DFT results

GW (G0W0 from r²SCAN) predicts that a substitutional Te impurity at the Se site (TeSe) (site 2 of 3) in ordered Cd$_{0.75}$Zn$_{0.25}$S$_{0.25}$Se$_{0.75}$ (#156) (1 in every 12 substituted) has a computed widest gap near the Fermi level of 1.446 eV and a computed gap between filled and empty levels of 1.446 eV. r2SCAN predicts that neutral Mn on the Ni site (MnNi) in NiMnBi$_{2}$O$_{6}$ (#14) (40-atom supercell) has a computed widest gap near the Fermi level of 0.296 eV and a computed gap between filled and empty levels of 0.000 eV. B3LYP predicts that ordered Rb$_{1.5}$K$_{0.5}$AuSb (#6) has a computed widest gap near the Fermi level of 2.061 eV and a computed gap between filled and empty levels of 2.061 eV. r²SCAN+rVV10 gives a substitutional As impurity at the O site (AsO) (site 3 of 3) in MoInO$_{4}$F (#12) (1 in every 16 substituted) a computed widest gap near the Fermi level of 1.308 eV and a computed gap between filled and empty levels of 1.308 eV. DD-RSH-CAM gives a substitutional Ir impurity at the vanadium site (Ir$_{V}$) in zircon lutetium orthovanadate (1 in every 6 substituted) (remark: doubtful) a computed widest gap near the Fermi level of 3.618 eV. As measured, undoped LuVO4 (I41/amd) has a band gap of 3.79 eV (normal-incidence reflectance maximum). PBE0-1/3 gives PbIn$_{2}$CaCl$_{6}$ (#146) a computed widest gap near the Fermi level of 5.450 eV and a computed gap between filled and empty levels of 5.450 eV. HSE06 gives a substitutional As impurity at the Te site (AsTe) (site 2 of 3) in ordered Cd$_{0.8}$Hg$_{0.2}$Se$_{0.4}$Te$_{0.6}$ (#8) (1 in every 9 substituted) a computed widest gap near the Fermi level of 0.567 eV and a computed gap between filled and empty levels of 0.000 eV. HSE06 gives a neutral P vacancy (site 1 of 8) in Ga7AlP8 (R3m) (48-atom cell) (remark: doubtful) a computed widest gap near the Fermi level of 0.844 eV, a net spin moment of the cell of 1 μB and a largest spin moment on one atom of 0.167 μB. GW (G0W0 from r²SCAN) predicts that Be substituting for Zn in orthorhombic ZnGeN2 (Pna21) (1 in 8) has a computed widest gap near the Fermi level of 3.489 eV and a computed gap between filled and empty levels of 3.489 eV. When undoped ZnGeN2 (beta-NaFeO2-type orthorhombic, Pna21) is measured, the band gap is 3.4 eV (powder, UV-vis diffuse reflectance). HISS predicts that a substitutional Te impurity at the Se site (TeSe) (site 1 of 2) in a sheet of In$_{2}$SSe$_{2}$ (1 in every 8 substituted) has a computed widest gap near the Fermi level of 2.313 eV and a computed gap between filled and empty levels of 2.313 eV. HSE06 gives a neutral La vacancy (site 2 of 2) in La3ScO6 (Amm2) (30-atom cell) a computed widest gap near the Fermi level of 2.951 eV, a computed gap between filled and empty levels of 0.168 eV and a largest spin moment on one atom of 0.695 μB. HSE06 gives a substitutional W impurity at the Sn site (WSn) in stannite copper cadmium tin selenide (#121) (1 in every 4 substituted) a computed widest gap near the Fermi level of 0.493 eV, a computed gap between filled and empty levels of 0.493 eV, a net spin moment of the cell of 2 μB and a largest spin moment on one atom of 1.310 μB. In the lab, undoped Cu2CdSnSe4 (I-42m) shows a band gap of 0.89 eV.